First-principles data

According to HSE06@PBE, a two-dimensional (2D) nanosheet of Ga$_2$TeSe (space group R3m) (4 layers) (remark: doubtful) has an EA of 3.68 eV.

According to SCAN, a (101) slab of SrCa (space group P4/mmm) (13.4 Å film) has a work function Φ of 2.86 eV.

According to PBE, a (110) slab of zinc-blende BP (20.8 Å film) has an EA of 5.11 eV.

According to LDA, a (11-20) slab of α-MoB$_2$ (4.5 Å film) has a computed VBM–CBM gap of 0.00 eV. Experimentally, bulk MoB2 (hexagonal, P6/mmm) has a band gap of 0 eV (metallic, no gap).

At the PBE level, P substituting for N in Ti2CN (space group R-3m) (25% P) shows a N(E) within ~0.4 eV of E$_F$ of 0.342 states/eV per atom.

According to MACE-MPA-0 (machine-learned potential), a (11-20) slab of GaAl$_4$P$_5$ (space group R3m) (5.8 Å film) has a surface energy of 0.82 J/m^2.

According to PBE, MoSeTe (space group P-6m2) has a computed widest gap in the density of states around E$_F$ of 0.301 eV and a computed HOMO-LUMO gap of 0.301 eV.

At the PBE+D3(BJ) level, AuHg$_3$SO (space group Pmm2) shows a volumetric mass density of 10.89 g/cm³, an average nearest-neighbor distance of 2.276 Å, a cell parameter a of 6.720 Å, a b-axis lattice constant of 7.650 Å, a unit-cell parameter c of 5.022 Å and an average distance d$_{avg}$ from O to the 2 nearest atoms of 2.101 Å.

According to PBEsol, neutral C$_\text{i}$ in Ta$_2$NbC$_3$ (space group P-3m1) (24-atom cell) has a N(E) within ~0.4 eV of E$_F$ of 0.319 states/eV per atom.

According to PBEsol, a (111) slab of cuprite (Cu$_2$O) (7.5 Å film) has a computed VBM–CBM gap of 0.49 eV. When bulk Cu2O (cuprite, Pn-3m) is measured, the band gap is 2.17 eV.

According to LAK, Sn substituting for Ga in In3GaBr3 (space group Pm-3m) (1 in 4) (remark: doubtful) has a N(E) within ~0.4 eV of E$_F$ of 0.230 states/eV per atom.

According to r²SCAN+D3(BJ), TeSe$_{11}$ (space group C2) has an average volume per atom of 27.7 Å^3/atom.

According to LDA, In$_2$ScGaAl$_4$N$_8$ (space group Cm) has a ΔE$_f$ of -1.20 eV per atom.

At the PBE level, a (110) surface slab of GaN (about 8 Å thick, with In for the outermost Ga) shows an EA of 4.66 eV.

According to optB88-vdW, B$_\text{C}$ (site 2 of 2) in Hf$_4$C$_3$N (space group R-3m) (1 in 12) has a N(E) within ~0.4 eV of E$_F$ of 0.150 states/eV per atom.

At the r2SCAN level, a (110) slab of rock-salt ZrN (14.5 Å film) shows a surface energy of 2.79 J/m^2.

At the AM05 level, GaAl3As4 (space group Amm2) shows a computed widest gap in the density of states around E$_F$ of 1.116 eV and a computed HOMO-LUMO gap of 1.116 eV. Experimentally, Ga0.25Al0.75As (alloy, F-43m) has a band gap of 2.0 eV (300 K, indirect, Schottky barrier photoresponse).

According to r2SCAN, neutral H$_\text{i}$ in rutile-type CrO$_2$ (24-atom cell) has a largest displacement of a host atom of 0.240 Å.

At the PBEsol level, Mg$_2$SiGeN$_4$ (space group Pc) (remark: doubtful: it includes the strain energy of another functional's geometry) shows a mixing enthalpy with respect to Pna21 MgGeN$_2$ and Pna21 MgSiN$_2$ of 2.672 meV per atom.

At the PBEsol level, a (110) slab of Si$_2$N$_2$O (space group Cmc2$_1$) (18.8 Å film) shows a surface energy of 1.93 J/m^2.

At the PET-OMat-S+D3(BJ) (machine-learned potential) level, CsKAg$_4$Cl$_4$IBr (space group Pm) (remark: doubtful: it relaxed to a cell whose proportions differ from the given one's by over 8%) shows an average volume per atom of 29.3 Å^3/atom.

At the PBE level, a (0001) slab of C40 CrSi$_2$ (6.4 Å film) (remark: doubtful) shows a surface energy of 1.91 J/m^2.

According to PET-MAD-S 1.6 (machine-learned potential), Ge$_5$Si$_3$C$_4$ (space group Pm) has a Voigt–Reuss–Hill shear modulus of 85.73 GPa and an aggregate Young's modulus Y (VRH) of 209.0 GPa.

At the MS2 level, a (010) slab of Ga$_4$PAs$_3$ (space group Cm) (8.0 Å film) shows an IP of 5.28 eV.

According to PBEsol, a (001) slab of InCl (space group Cmcm) (15.8 Å film) has an IP of 4.98 eV.

According to PET-OMat-S (machine-learned potential), a (110) slab of ZnSe (9.8 Å film) has a surface energy of 0.31 J/m^2. As measured, the (110) surface of ZnSe (F-43m) has a surface energy of 0.6 J/m² ((110) face, fracture energy, fracture experiments).

According to PBE, Pb$_\text{Ga}$ in GaAlN$_2$ (space group P3m1) (1 in 9) has a total spin magnetic moment of the cell of 0.924 μB and a highest spin magnetic moment among all atomic sites of 0.168 μB.

At the PBE level, neutral Va$_\text{O}$ (3-fold site) in SnSiO$_4$ (space group Cmmm) (24-atom cell, from the pure elements) (remark: doubtful: it includes the strain energy of another functional's geometry) shows a defect formation enthalpy ΔH$_f$ of 3.51 eV.

At the PET-OMat-S (machine-learned potential) level, Ni$_2$HgPb (space group P-6m2) shows an average volume per atom of 18.4 Å^3/atom.

According to HSE06@PBE, a (0001) slab of alpha-quartz SiO$_2$ (9.1 Å film) has an EA of 4.11 eV. As measured, SiO2 (amorphous) has an electron affinity of 0.9 eV (298 K).

According to PBE, KMnP (space group P4/nmm) (remark: not the ground state) has a cell parameter a of 3.797 Å, a unit-cell parameter c of 10.67 Å, a volumetric mass density of 2.698 g/cm³, an average nearest-neighbor distance of 2.616 Å and a separation of the closest pair of atoms of 2.285 Å. Experiment gives KMnP (P4/nmm) a = 4.235 Å (powder, 12 K, neutron diffraction).

According to PBE, a (0001) surface slab of MgSnO$_3$ (about 10 Å thick, with Ca for the outermost Mg) has an average nearest-neighbor distance of 2.059 Å, a thickness t measured between outermost atomic centres of 8.678 Å and a nearest-neighbour distance from a substitution site to the rest of the slab of 2.144 Å.